Calculated properties

At the r2SCAN meta-GGA level, B3 MgS shows a calculated smallest valence-to-conduction band separation at the same k-point of 4.14 eV.

According to HSE06 hybrid DFT, RbAgPS3 (P21/c) has a calculated smallest valence-to-conduction band separation at the same k-point of 3.46 eV and a calculated band gap with SOC of 3.31 eV.

At the HSE06 hybrid DFT level, Ca3Ga2N4 (I41/acd) shows a calculated smallest valence-to-conduction band separation at the same k-point of 2.79 eV, a calculated band gap with SOC of 2.79 eV, a density of 4.23 g cm⁻³ and a formation energy ΔE_cp relative to the most competing phases of 14 meV atom⁻¹. In experiments on Ca3Ga2N4 (β, tetragonal), the density is 4.195 g/cm³ (X-ray density).

According to HSE06 hybrid DFT, In3PTe3 (R3m) has a calculated smallest valence-to-conduction band separation at the same k-point of 1.62 eV.

At the HSE06 hybrid DFT level, MgGeB2O6 (R-3, No. 148) shows a calculated smallest valence-to-conduction band separation at the same k-point of 6.75 eV and a calculated band gap with SOC of 6.59 eV.

According to HSE06 hybrid DFT, ordered CuIn0.5Ga0.5Se2 (I-42m, No. 121) has a calculated smallest valence-to-conduction band separation at the same k-point of 0.83 eV.

According to HSE06 hybrid DFT, Cs2Gd4Cu4S9 (C2/m) has a calculated smallest valence-to-conduction band separation at the same k-point of 1.74 eV.

At the r²SCANh level, spinel Rh2MgO4 shows a calculated smallest valence-to-conduction band separation at the same k-point of 2.64 eV, a density of 6.32 g cm⁻³ and a formation energy ΔE_cp relative to the most competing phases of -32 meV atom⁻¹.

At the HSE06 hybrid DFT level, GaSm3O6 (Cmc21, No. 36) (remark: 4f levels left out) shows a calculated smallest valence-to-conduction band separation at the same k-point of 5.50 eV.

According to HSE06 hybrid DFT, YRbP4O12 (C2/c, No. 15) has a calculated smallest valence-to-conduction band separation at the same k-point of 7.62 eV.

At the HSE06 hybrid DFT level, CdInAsS (Pmn21) shows a calculated smallest valence-to-conduction band separation at the same k-point of 0.86 eV.

At the HSE06 hybrid DFT level, Ge4As2Te7 (R-3m, No. 166) shows a calculated smallest valence-to-conduction band separation at the same k-point of 0.46 eV.

According to HSE06 hybrid DFT, ordered Hf0.25Ti0.75O2 (P-1, No. 2) has a calculated smallest valence-to-conduction band separation at the same k-point of 4.18 eV.

At the HSE06 hybrid DFT level, ScNdTe3 (Pnma, No. 62) (remark: 4f levels left out) shows a calculated smallest valence-to-conduction band separation at the same k-point of 0.42 eV.

According to HSEsol, CsTe4 (P21/c, No. 14) has a calculated smallest valence-to-conduction band separation at the same k-point of 0.90 eV, a calculated band gap with SOC of 0.76 eV, a density of 5.37 g cm⁻³ and a formation energy ΔE_cp relative to the most competing phases of -5 meV atom⁻¹.

According to r²SCAN0, weberite-type TaDy3O7 (C2221, No. 20) (remark: 4f levels left out) has a calculated smallest valence-to-conduction band separation at the same k-point of 6.56 eV.

At the PBE0 level, Al4GeO8 (C2/m, No. 12) shows a calculated smallest valence-to-conduction band separation at the same k-point of 6.81 eV and a density of 4.00 g cm⁻³. Experiment gives Al4GeO8 (phase not stated) a density of 3.63 g/cm³.

According to HSEsol, MgCdSe2 (Pna21) has a calculated smallest valence-to-conduction band separation at the same k-point of 2.54 eV, a calculated band gap with SOC of 2.40 eV, a density of 4.55 g cm⁻³ and a formation energy ΔE_cp relative to the most competing phases of 14 meV atom⁻¹.

At the HSE06 hybrid DFT level, BeLiP (P4/nmm, No. 129) shows a calculated smallest valence-to-conduction band separation at the same k-point of 2.23 eV, a density of 2.02 g cm⁻³ and a formation energy ΔE_cp relative to the most competing phases of -131 meV atom⁻¹. Measurements on BeLiP (P4/nmm) find a density of 1.98 g/cm³ (anti-PbFCl type).

At the HSE06 hybrid DFT level, PbNd3O6 (R-3) (remark: 4f levels left out) shows a calculated smallest valence-to-conduction band separation at the same k-point of 3.06 eV and a calculated band gap with SOC of 2.91 eV.

According to HSE06 hybrid DFT, ordered InAs0.5P0.5 (P-4m2, No. 115) has a calculated smallest valence-to-conduction band separation at the same k-point of 0.83 eV, a calculated band gap with SOC of 0.74 eV, a density of 5.15 g cm⁻³ and a formation energy ΔE_cp relative to the most competing phases of 7 meV atom⁻¹.

According to HSE06 hybrid DFT, YAlCO (R-3m) has a calculated smallest valence-to-conduction band separation at the same k-point of 2.12 eV and a calculated band gap with SOC of 1.42 eV.

According to HSE06 hybrid DFT, V2Ba2O7 (P-1, No. 2) has a calculated smallest valence-to-conduction band separation at the same k-point of 5.17 eV. In experiments on it, the band gap is 3.09 eV (powder, UV-visible absorption edge).

At the r2SCAN meta-GGA level, ScKO2 (R-3m, No. 166) shows a calculated smallest valence-to-conduction band separation at the same k-point of 4.66 eV.

According to r²SCAN+U, MoNa3O4 (Pmn21, No. 31) has a calculated smallest valence-to-conduction band separation at the same k-point of 1.54 eV and a calculated band gap with SOC of 1.44 eV.

According to HSE06 hybrid DFT, Mn2Co2MgO8 (Imm2, No. 44) has a calculated smallest valence-to-conduction band separation at the same k-point of 3.01 eV.

According to HSE06+D3, SbSeI (Pnma) has a calculated smallest valence-to-conduction band separation at the same k-point of 2.03 eV, a density of 6.15 g cm⁻³ and a formation energy ΔE_cp relative to the most competing phases of -47 meV atom⁻¹. Measurements on SbSeI (Pnma) find a density of 5.8 g/cm³ (single crystal).

According to HSE06 hybrid DFT, NaPaO3 (Pm-3m) has a calculated smallest valence-to-conduction band separation at the same k-point of 4.69 eV.

According to HSE06 hybrid DFT, Sn4CaTe5 (Immm, No. 71) has a calculated smallest valence-to-conduction band separation at the same k-point of 0.68 eV.

At the HSE06 hybrid DFT level, Sn2SrO3 (P21/c, No. 14) shows a calculated smallest valence-to-conduction band separation at the same k-point of 2.71 eV.

At the HSE06 hybrid DFT level, HfRb4O4 (P21/c, No. 14) shows a calculated smallest valence-to-conduction band separation at the same k-point of 4.13 eV and a calculated band gap with SOC of 4.11 eV.

According to r²SCANh, Mg3SeS2 (C2/c) has a calculated smallest valence-to-conduction band separation at the same k-point of 3.71 eV, a density of 3.24 g cm⁻³ and a formation energy ΔE_cp relative to the most competing phases of 15 meV atom⁻¹.